At the r2SCAN level, CrB-type ThCo shows a volume of 20 Å³/atom. Experiment gives it a volume of 21.16 Å³/atom (diffraction).
At the r2SCAN level, B4 Ru1 Y1 (#55) shows a shear modulus G of 190 GPa, a Young's modulus (Y) of 447 GPa, a Poisson's ratio of 0.18, a density of 6.37 g/cc, a bulk modulus of elasticity of 231 GPa and a universal anisotropy index A^U of 0.06.
According to r²SCAN+rVV10, Al1 C3 Cl5 N1 S2 (#2) has a m_e* of 3.50 mₑ.
At the r²SCAN+rVV10 level, Pd1 Sb1 Te4 (#10) shows an E_f of -0.2 eV/atom.
At the r²SCAN+rVV10 level, Ba6Pt2AsI3 (C2/m) shows a shortest Ba–Pt bond length of 3.15 Å, a shortest Ba–As bond length of 3.22 Å and a shortest Ba–I bond length of 3.63 Å.
At the r²SCAN+rVV10 level, C7H10N6O8S (P-1) shows a ⟨V_Bader⟩(C) of 8.4 Å3, a ⟨V_Bader⟩(H) of 2.8 Å3, a ⟨V_Bader⟩(O) of 15.7 Å3, a ⟨V_Bader⟩(N) of 9.8 Å3 and a ⟨V_Bader⟩(S) of 30.2 Å3.
At the r2SCAN level, Pd3 Zn2 (#123) shows a shear modulus G of 55.9 GPa, a Young's modulus (Y) of 151 GPa, a Poisson's ratio of 0.35, a density of 10.6 g/cc, a bulk modulus of elasticity of 164 GPa and a universal anisotropy index A^U of 1.8.
According to r²SCAN+rVV10, Sr2MnTe3 (Pnma) has a Mn 3d electron count per atom (filled states) of 5.4, an occupied Mn 3d band center relative to the valence band maximum of -2.95 eV, a Te 5s electron count per atom (filled states) of 1.8, an occupied Te 5s band center relative to the valence band maximum of -10.40 eV, a Te 5p electron count per atom (filled states) of 5.2 and an occupied Te 5p band center relative to the valence band maximum of -1.91 eV.
At the r²SCAN+U level, Co3 F8 K2 (#12) shows a ΔE_hull of 54 meV per atom and a density of 3.39 g/cc.
At the r²SCAN+rVV10 level, Cs1 I6 Li2 Sb1 (#148) shows a hole effective mass m_h* in the (001) plane of 1.5 mₑ and an effective hole mass along the crystallographic c axis of 26 mₑ.
At the r2SCAN level, Ag2 F2 S1 Se1 Sr2 (#99) shows an in-plane (ab) electron effective mass of 0.32 mₑ and an electron mass parallel to the c-axis of 0.47 mₑ.
At the r²SCAN+rVV10 level, As1 K2 S3 (#12) shows a volume of 30 Å³/atom.
At the r2SCAN level, Al9 Pt2 Y1 (#141) shows a ratio of absorption cross-section to particle volume for a small sphere suspended in water at wavelengths of 400 to 700 nm of 11 μm²/μm³ and a ratio of absorption cross-section to particle volume for a small sphere suspended in water at wavelengths of 700 to 1350 nm of 3.2 μm²/μm³.
At the r²SCAN+rVV10 level, K1 Se4 Sm1 (#125) (remark: 4f levels left out) shows a theoretical E_g (direct) of 1.68 eV.
According to r2SCAN, Cu2MnHfS4 (I-42m) has an E_f of -1.0 eV/atom.
According to r2SCAN, Nb7 Ta3 (#12) has a Bader partial charge averaged over Ta sites of -0.16 e and a Bader partial charge averaged over Nb sites of 0.07 e.
According to r²SCAN+U+rVV10, I8 K5 V1 (#65) has an opposite-spin valence band edge below the VBM of 0.03 eV and an opposite-spin conduction band edge above the CBM of 1.27 eV.
At the r2SCAN level, Ag3 S3 Sr1 (#148) shows a volume of 23 Å³/atom.
At the HSE06 level, calcite-type FeBO3 shows a theoretical E_g (direct) of 3.67 eV.
According to r2SCAN, Ag1 C2 Li2 O6 (#2) has a hole effective mass along a of 1.8 mₑ.
At the r²SCAN+rVV10 level, C16H18FN (#5) shows a m_e* of 13.00 mₑ.
At the r2SCAN level, SrAg4Ga2 (P42/mnm) shows an Ag 4d electron count per atom (filled states) of 9.8, a silver 4d band centre (filled states only, Fermi level at zero) of -5.07 eV, a Ga 4s electron count per atom (filled states) of 1.5, a gallium 4s band centre (filled states only, Fermi level at zero) of -6.46 eV, a Ga 4p electron count per atom (filled states) of 2.7 and a gallium 4p band centre (filled states only, Fermi level at zero) of -2.51 eV.
At the HSE06 level, Ce1 N1 Na1 O1 (#166) shows a theoretical band gap of 2.3 eV.
At the r2SCAN level, Ag1 La3 Sn1 (#12) shows a magnetic polarization J of 0.058 T and a Fermi-level spin polarization of 20 %.